Within WC, Sn [Pm-3m] (at 0.5 GPa) (remark: doubtful) is found to have a mean magnitude of the group velocity on the Fermi surface of 13.45 10⁵ m/s.
Within GGA-PBEsol, ThSi [P6₃/mmc] (-3% uniaxial strain along [0001]) is found to have a mean magnitude of the group velocity on the Fermi surface of 2.592 10⁵ m/s and a uniaxial stress σ (positive in tension) of -5.833 GPa.
Within rSCAN, HfC [P6₃/mmc] (on the lattice of HfN) (remark: doubtful) is found to have a mean magnitude of the group velocity on the Fermi surface of 4.848 10⁵ m/s.
Within rSCAN, Ni₃Si [Pm3̄m] is found to have a mean magnitude of the group velocity on the Fermi surface of 1.702 10⁵ m/s.
RhCo [Pm3̄m] was studied in GGA-PBE, where its mean magnitude of the group velocity on the Fermi surface equals 3.142 10⁵ m/s, its spin polarization P close to the Fermi level equals -76.00 %, its maximum atom-resolved spin moment equals 2.098 μB and its total energy with respect to the P6̄m2 structure equals 115.1 meV/atom.
Cu3Au-type Pt₃Zn (on the lattice of Pt3Ag) was studied in GGA-PBEsol (remark: doubtful), where its mean magnitude of the group velocity on the Fermi surface equals 3.790 10⁵ m/s.
Within LDA, Ca₃Pb [Pm3̄m] is found to have a mean magnitude of the group velocity on the Fermi surface of 2.530 10⁵ m/s.
Within GGA-PBEsol, TaCo [P6̄m2] is found to have a mean magnitude of the group velocity on the Fermi surface of 2.767 10⁵ m/s, a spin polarization P close to the Fermi level of -16.67 % and a maximum atom-resolved spin moment of 0.668 μB.
WNiP₂ [P3̄m1] was studied in GGA-PBE (remark: doubtful), where its mean magnitude of the group velocity on the Fermi surface equals 4.927 10⁵ m/s.
AgCuAl₂ [P4mm] (on the lattice of AgCuIn2) was studied in LDA (remark: doubtful), where its mean magnitude of the group velocity on the Fermi surface equals 9.164 10⁵ m/s.
Within LDA, Ge [P6₃/mmc] (remark: doubtful) is found to have a mean magnitude of the group velocity on the Fermi surface of 12.85 10⁵ m/s.
Hf₂NiCu [Amm2] (+1.6% biaxial strain in the (010) plane, other dimensions held) was studied in WC, where its mean magnitude of the group velocity on the Fermi surface equals 2.101 10⁵ m/s, its strain energy equals 9.972 meV/atom and its mean in-plane normal stress in the tension-positive convention equals 5.803 GPa.
Within r²SCAN, FeCoPdNi [Pmmm] (+3% biaxial strain in the (100) plane, other dimensions held) (remark: doubtful) is found to have a mean magnitude of the group velocity on the Fermi surface of 4.871 10⁵ m/s.
Within AM05, Cu3Au-type PtCu₃ (remark: doubtful) is found to have a mean magnitude of the group velocity on the Fermi surface of 5.860 10⁵ m/s.
Within WC, NiCu [Cmmm] (at 9 GPa) is found to have a mean magnitude of the group velocity on the Fermi surface of 3.378 10⁵ m/s.
Within GGA-PBEsol, LuIn3 [Pm-3m] (-2.4% biaxial strain in the (001) plane) (remark: doubtful) is found to have a mean magnitude of the group velocity on the Fermi surface of 6.953 10⁵ m/s.
Within optB88-vdW, Ti₂SiGe [P6̄m2] is found to have a mean magnitude of the group velocity on the Fermi surface of 3.199 10⁵ m/s.
B2 CuZr was studied in r²SCAN, where its mean magnitude of the group velocity on the Fermi surface equals 2.937 10⁵ m/s.
Within GGA-PBE, Pt₃Cd [Pm3̄m] (on the lattice of Pt3Zn) (remark: doubtful) is found to have a mean magnitude of the group velocity on the Fermi surface of 4.162 10⁵ m/s.
PtAu [P6̄m2] was studied in GGA-PBE, where its mean magnitude of the group velocity on the Fermi surface equals 7.122 10⁵ m/s.
Within RPBE, GaBNSb [Pmm2] (at 6 GPa) (remark: doubtful) is found to have a mean magnitude of the group velocity on the Fermi surface of 7.952 10⁵ m/s.
Within GGA-PBE, CrNbCN [R3m] (on the lattice of TiNbCN) is found to have a mean magnitude of the group velocity on the Fermi surface of 3.888 10⁵ m/s and a maximum atom-resolved spin moment of 2.184 μB.
Within r²SCAN, TiSi [P4/nmm] (remark: doubtful) is found to have a mean magnitude of the group velocity on the Fermi surface of 2.911 10⁵ m/s.
Within GGA-PBEsol, TiMoN₂ [P3̄m1] is found to have a mean magnitude of the group velocity on the Fermi surface of 3.681 10⁵ m/s.
In experiments on Sb (R-3m) at ambient pressure, the melting point is 904 K (CRC Handbook value). Within GGA-PBEsol, A7 Sb (at 4.5 GPa) is found to have a mean magnitude of the group velocity on the Fermi surface of 6.982 10⁵ m/s and a Tm of 714.8 K.
Within GGA-PBE, LiErSe₂ [R3̄m] is found to have a mean magnitude of the group velocity on the Fermi surface of 0.346 10⁵ m/s and a maximum atom-resolved spin moment of 2.653 μB.
AuTlAsCl [P3m1] (at 3 GPa) was studied in optB88-vdW (remark: doubtful), where its mean magnitude of the group velocity on the Fermi surface equals 3.043 10⁵ m/s.
In experiments on TiCo2Sn (Fm-3m), the ordered moment is 1.03 μB (for Co, Moment per Co). Within GGA-PBEsol, L21 TiCo₂Sn is found to have a mean magnitude of the group velocity on the Fermi surface of 3.058 10⁵ m/s and a maximum atom-resolved spin moment of 1.027 μB.
HfZrN₂ [P6̄m2] (+0.8% uniaxial strain along [1-100]) was studied in GGA-PBEsol (remark: doubtful), where its mean magnitude of the group velocity on the Fermi surface equals 4.751 10⁵ m/s.
Within TPSS, HfTiN2 [P-6m2] (on the lattice of HfZrN2) (remark: doubtful) is found to have a mean magnitude of the group velocity on the Fermi surface of 3.593 10⁵ m/s.
CrB-type CaSi (at 6 GPa) was studied in LDA (remark: doubtful), where its mean magnitude of the group velocity on the Fermi surface equals 3.369 10⁵ m/s.
Within LDA, SrPb3 [Pm-3m] (+3% biaxial strain in the (111) plane) (remark: doubtful) is found to have a mean magnitude of the group velocity on the Fermi surface of 5.433 10⁵ m/s.